Computed values

| Crystal | Symmetry | Case | Theory | Remark | Result | observed |
|---|---|---|---|---|---|---|
| La$_{2}$AsTe | P4/mmm | (110) facet, film thickness 9.4 Å | HSE | doubtful: it includes the strain energy of another functional's geometry | surface energy per unit area 0.45 J m⁻² | - |
| PtSc$_{6}$Se$_{2}$ | P$\bar{6}$2m | - | HSE | - | average DOS within approximately ±0.4 eV of the Fermi level 0.734 states/eV per atom | - |
| ZnBeSe$_{2}$ | Pna2$_{1}$ | bismuth substituting for selenium (BiSe) (site 1 of 2), 1 of 16 replaced | TPSSh | - | computed width of the largest electronic gap close to E$_{F}$ 1.745 eV; computed HOMO-LUMO energy gap ΔE$_{HL}$ 0.593 eV; net μ$_{spin}$ per cell 1 μB; largest local magnetic moment (spin contribution) 0.309 μB | - |
| Al$_{2}$BaTe$_{4}$ | P4/nbm | - | evGW0@r2SCAN | - | computed lowest direct bandgap 2.788 eV | - |
| tetragonal Fe$_{2}$B | I4/mcm | - | optB88-vdW+U | - | average DOS within approximately ±0.4 eV of the Fermi level 0.315 states/eV per atom; spin polarisation near the Fermi level -6.81 %; largest local magnetic moment (spin contribution) 2.791 μB | ordered moment = 1.9 μB (tetragonal CuAl2-type, for Fe) |
| VIr3 | Pm-3m | (311) surface, 6.9 Å film | r²SCAN | - | WF 4.78 eV | - |
| NbTaAlScO$_{8}$ | Cm | - | r²SCAN | - | ΔH$_{mix}$ relative to Al$_{2}$TaNbO$_{8}$ (Cm) and Sc$_{2}$TaNbO$_{8}$ (Cm) 33.88 meV atom⁻¹ | - |
| Ni3Si | Pm-3m | Al substituting for Ni, 1 in 24 | r²SCAN | - | substitution energy E$_{sub}$ -0.31 eV | - |
| SiGe | R3 | cobalt substituting for silicon (CoSi) (site 3 of 4), 1 of 24 replaced | r²SCAN | - | net μ$_{spin}$ per cell 1 μB; largest local magnetic moment (spin contribution) 1.213 μB | - |
| Cu$_{2}$AgPS$_{4}$ | Pmn2$_{1}$ | bromine substituting for sulfur (BrS) (site 1 of 3), 1 of 16 replaced | PET-OMat-S (machine-learned potential) | - | substitution energy E$_{sub}$ 0.57 eV | - |
| BaCu2O2 | I41/amd | Sr substituting for Ba, 1 in 6 | GGA-PBEsol | doubtful: it includes the strain energy of another functional's geometry | substitution energy E$_{sub}$ -0.18 eV | - |
| MgYPt2 | P4/mmm | (110) surface, 4.9 Å film | GGA-PBEsol | - | mean nearest-neighbour distance 2.688 Å; slab thickness between the outermost nuclei 2.592 Å; shortest interatomic distance d$_{min}$ 2.651 Å | - |
| In$_{4}$PdSr | Cmcm | - | r²SCAN | - | bulk modulus B 56 GPa | - |
| Zr2AuB2 | Cmmm | (110) surface, 6.1 Å film | MVS | - | WF 3.07 eV | - |
| Ba3Sr3Sn2O2 | R-3m | - | r²SCAN | - | volume 30.0 Å³/atom | - |
| SnSrO$_{3}$ | R$\bar{3}$c | silver substituting for strontium (AgSr), doped with 25% silver | DD-PBE0 | doubtful: the cells may differ in a second way, such as a distortion that only some of them made, so their differences needn't come from the stated change | computed width of the largest electronic gap close to E$_{F}$ 2.513 eV; computed HOMO-LUMO energy gap ΔE$_{HL}$ 2.513 eV; largest local magnetic moment (spin contribution) 0.410 μB | SnSrO3 (Pnma): optical gap = 3.88 eV (298 K, direct allowed transition, undoped, UV-visible absorption) |
| Cu3Au-type Cu$_{3}$Pt | - | (311) facet, film thickness 5.5 Å | r²SCAN | - | surface energy per unit area 1.93 J m⁻² | - |
| ScRhPt2 | P4/mmm | neutral Pt vacancy, 32-atom cell, from the pure elements | r2SCAN+SOC | - | energy of formation 2.51 eV | - |
| Ge4Te3Se | R-3m | - | rVV10 | - | crystallographic density D$_{x}$ 5.388 g/cm^3; mean nearest-neighbour distance 2.713 Å; a-axis length 8.117 Å; unit-cell edge length c 24.38 Å; avg. distance from Te to its 3 NNs 2.804 Å; avg. distance from Se to its 3 NNs 2.635 Å | - |
| CaSiN2 | I-42d | (110) surface, 3.7 Å film | HSE | - | mean nearest-neighbour distance 1.820 Å; slab thickness between the outermost nuclei 2.324 Å; shortest interatomic distance d$_{min}$ 1.636 Å | - |
| HfAuAl | P-6m2 | neutral Au-on-Hf antisite, 36-atom cell | r²SCAN | - | average DOS within approximately ±0.4 eV of the Fermi level 0.463 states/eV per atom | - |
| CaSc2In3 | P4/mmm | Ba substituting for Ca, 1 in 4 | HSE | - | substitution energy E$_{sub}$ 0.30 eV | - |
| Pt$_{2}$Ni$_{2}$Co | C2 | - | r²SCAN | - | a-axis length 4.508 Å; lattice constant b 13.15 Å; unit-cell edge length c 2.665 Å; crystallographic density D$_{x}$ 14.77 g/cm^3; mean nearest-neighbour distance 2.558 Å; avg. distance from Pt to its 12 NNs 2.630 Å | - |
| monoclinic Ga$_{2}$S$_{3}$ | Cc | cadmium substituting for gallium (CdGa) (site 2 of 2), 1 of 12 replaced | r²SCAN | doubtful | net μ$_{spin}$ per cell 0.333 μB; largest local magnetic moment (spin contribution) 0.084 μB | - |